DFT results

Crystal & Symmetry & Case & Theory & Remark & Result & experimental value \\
\hline
Co2Pt3Ni3 & Cm & - & r²SCAN & - & mean Co-site bond distance (CN = 12) 2.563 Å & - \\
ordered W₀.₅Mo₂.₅Al & #115 & - & EAM (force field) & - & Hill-averaged shear modulus G_H 104.6 GPa; Hill-averaged Young's modulus 272.1 GPa; C11 400.9 GPa; C12 135.1 GPa; C13 140.1 GPa; C33 419.8 GPa & - \\
SnGe2Si3N8 & Cc & - & GW (G0W0 from PBEsol) & - & calculated E_gap 4.27 eV & - \\
TaC (tantalum carbide) & #189 & - & AM05 & - & average volume per atom 11.8 A^3/atom & TaC (Fm-3m): volume 11.04 Å³/atom (diffraction) \\
NbW3Se5Te3 & P3m1 & - & rVV10 & - & ΔH_f -0.33 eV atom⁻¹ & - \\
Ag₂Cr₃TaS₈ & #166 & uud spin arrangement & HSE06 & - & magnetization M 0.21 μB per atom & - \\
Zr₅NbSi₄ & #83 & - & PET-OMAD-S (machine-learned potential) & without LO-TO splitting & highest Γ-point phonon frequency 402 1/cm & - \\
CrRh4 & I4/m & - & PBEsol+SOC & - & magnetization M 0.31 μB per atom & - \\
FeAg3F7 & Cmmm & +5.4% shear strain between [100] and [001] & AM05 & - & magnetization M 0.37 μB per atom & - \\
MnPd₂Al & #139 & at the lattice parameters of MnPd₂Ga & v2-sregTM & - & DOS near E_F (about ±0.2 eV) 0.310 states/eV per atom; average Fermi velocity 5.848 10⁵ m/s; spin polarization P close to the Fermi level -10.06 %; maximum atom-resolved spin moment 3.721 Bohr magnetons & unstrained MnPd2Al (phase not stated): ordered moment 4.4 μB (for Mn, disordered, neutron diffraction) \\
SnWO₅ & #5 & - & MS2 & - & electron band mass 1.29 m0 & - \\
CrNi₆Sb & #123 & +1.6% [110] uniaxial strain, lateral dimensions fixed & r²SCAN & - & DOS near E_F (about ±0.2 eV) 0.952 states/eV per atom; spin polarization P close to the Fermi level 35.00 %; maximum atom-resolved spin moment 2.650 Bohr magnetons & - \\
Ni2In-type Cu₂In & - & - & r²SCAN & - & average volume per atom 14.9 A^3/atom & - \\
La₂CrRu₃P₄ & #115 & - & r²SCAN & - & volumetric mass density 7.340 g/cm³; average nearest-neighbor distance 2.556 Å; lattice constant a 4.211 Å; unit-cell edge length c 9.659 Å; mean radius of the first coordination shell around the ruthenium site 2.409 Å & - \\
C₇H₄I₂Se & #11 & - & r²SCAN+D3(BJ) & - & calculated smallest direct gap 0.853 eV & - \\
Rb₃NbO₄ & #121 & ε_biax = +4.5% in the (100) plane & r²SCAN & - & average volume per atom 25.0 A^3/atom & - \\
beta-acetonitrile (C₂H₃N) & #36 & - & HSE06+D3 & - & calculated smallest direct gap 8.419 eV; hole effective mass (harmonic mean over directions) 2.042 m0 & - \\
TiCo₂Sn & #123 & ε_biax = +1% in the (001) plane & GGA-PBEsol & - & calculated E_gap 0.00 eV & - \\
scheelite-type YVO4 & I41/a & -2.4% biaxial strain in the (100) plane & r²SCAN & - & average volume per atom 11.5 A^3/atom & unstrained YVO4 (I41/amd): volume 13.28 Å³/atom (diffraction) \\
pyrochlore Y₂V₂O₇ & - & at 3 gigapascals & r²SCAN & - & lattice constant a 9.958 Å; volumetric mass density 5.270 g/cm³; average nearest-neighbor distance 1.993 Å; smallest first-neighbour distance of yttrium 2.156 Å; longest Y–X distance (X = first-shell neighbor) 2.156 Å; volume change -1.298 % & Y2V2O7 (Fd-3m) at ambient pressure: a = 10.014 Å (X-ray diffraction) \\
LiBaPb₃B₃N₆ & #166 & - & GGA-PBEsol & - & electron band mass 0.42 m0 & - \\
MoRh₃Al₂ & #123 & +0.75% strain applied along the [001] axis & r²SCAN & - & average volume per atom 13.7 A^3/atom & - \\
infinite-layer CaCuO₂ & - & - & r²SCAN+SOC & - & DOS near E_F (about ±0.2 eV) 0.174 states/eV per atom & - \\
SrSnF₆ & #148 & - & r²SCAN & - & calculated E_gap 6.77 eV & - \\